First-principles data

AlPb₂CsO₆ [C2/m] by a learned potential, on a structure that the potential relaxed and DFT didn't → MLIP-relaxed volume (no DFT relaxation) 18.39 Å3/atom, MLIP formation energy (MLIP-relaxed structure, no DFT relaxation) -1.653 eV per atom, energy relative to competing phases from a machine-learning potential, on a geometry optimized with the potential but not with DFT 77 meV atom⁻¹
Sr2CoPoO6 [P21/c] by r2SCAN+U → largest site-resolved magnetic moment 2.56 μB, magnetization 0.00 T, ferromagnetic stabilization energy relative to the lowest competing magnetic order -25 meV per magnetic atom
Ni₃Mg₂O₈ [R3m], non-spin-polarized by r2SCAN+U → density ρ 4.41 g/cm^3
MgYAgTe₃ [R3m] by r2SCAN → formation energy -1.06 eV per atom
MoCrLi₂O₄ [Pmc2₁] by r2SCAN+rVV10 → largest site-resolved magnetic moment 1.89 μB, magnetization 0.13 T, Fermi-level spin polarization magnitude 8 %
AuRbI₂ [C2/m] by r2SCAN+rVV10 → cell volume per atom 39.5 Å3/atom
Cs₂SiF₆ [P6₃mc] by DD-r2SCANH with spin-orbit coupling → difference between the lowest direct and fundamental band gaps (E_dir − Eg) in DD-r2SCANH 0.03 eV
MgIO4(IO3) [P1] by r2SCAN → formation energy -0.75 eV per atom
Ta3Ni3BP2 [P-62m] by r2SCAN → formation energy -0.60 eV per atom
Sc₂S₃O₁₁ [P-1] by r2SCAN → cell volume per atom 14.1 Å3/atom
Rb4Cr2I7Br2 [Cmm2] by r2SCAN+U → calculated bandgap 0.85 eV
PbInAu [R-3m] by r2SCAN → cell volume per atom 26.1 Å3/atom
CoNa₂N [P4/mmm] by r2SCAN → formation energy -0.11 eV per atom
cubic perovskite CsCaF3 [Pm-3m] by evGW0 from PBE → minimum direct band gap (evGW0) 11.75 eV
AlNaK₂As₂ [Ibam] by HSEsol → calculated smallest direct gap 2.10 eV, density ρ 2.90 g/cm^3, energy above the lowest-energy combination of other phases -59 meV atom⁻¹ [expt.: density = 2.85 g/cm³ (orthorhombic, X-ray density)]
MnLa₂LiO₆ [R-3] by r2SCAN+U → total magnetic moment per atom 0.20 μ_B/atom
CrMnCsTe₂ [I-4m2] by r2SCAN+rVV10 → cell volume per atom 30.8 Å3/atom
FeMn₂NaO₆ [Pmc2₁] by r2SCAN → total magnetic moment per atom 0.00 μ_B/atom
Re4Os2BeB2 [Pbcn] by r2SCAN → formation energy -0.16 eV per atom
GdAgGe₂Te₄ [P4/mmm] by a learned potential, on a structure that the potential relaxed and DFT didn't → MLIP-relaxed volume (no DFT relaxation) 27.46 Å3/atom, MLIP formation energy (MLIP-relaxed structure, no DFT relaxation) -0.469 eV per atom, energy relative to competing phases from a machine-learning potential, on a geometry optimized with the potential but not with DFT 95 meV atom⁻¹
beta-PbO by optB86b-vdW → formation energy -1.19 eV per atom [expt.: formation enthalpy = -218.1 kJ/mol (massicot, 298.15 K)]
TaS₂ [P6₃/mmc], non-spin-polarized by PBE → formation energy -1.06 eV per atom [expt.: TaS2 (P63/mmc): formation enthalpy = -354 kJ/mol (powder, Kubaschewski's thermochemical tables)]
Th3Ni3P4 [I-43d] by r2SCAN → cell volume per atom 18.2 Å3/atom
calcite CaCO3 [R-3c] by HSE06 → calculated smallest direct gap 7.32 eV
CoNpB₄ [P6/mmm] by r2SCAN → largest site-resolved magnetic moment 2.61 μB, magnetization 0.00 T, Fermi-level spin polarization magnitude 0.0 %, ferromagnetic stabilization energy relative to the lowest competing magnetic order -9 meV per magnetic atom
Au₂CaSi₂ [I4/mmm] by r2SCAN → modulus of rigidity (G) 41 GPa, Young's modulus (Y) 108 GPa
CdCsSb [P4/nmm] by HSEsol → total magnetic moment per atom 0.00 μ_B/atom
Cu₄Zr₃Si₄ [Immm] by r2SCAN → bulk modulus 156 GPa
Pd₅SrSb₃ [Cmcm] by r2SCAN → formation energy -0.65 eV per atom
NiMoAs₂ [P6₃/mmc] by r2SCAN → formation energy -0.32 eV per atom
Ni₂TlSe₂ [I4/mmm], non-spin-polarized by r2SCAN → calculated bandgap 0.00 eV [expt.: Ni2TlSe2 (I4/mmm): band gap = 0 eV (a metal, no gap)]
NiPmO₃ [Pnma] by r2SCAN+U (remark: 4f moments left out) → largest site-resolved magnetic moment 1.44 μB, magnetization 0.21 T, ferromagnetic stabilization energy relative to the lowest competing magnetic order 36 meV per magnetic atom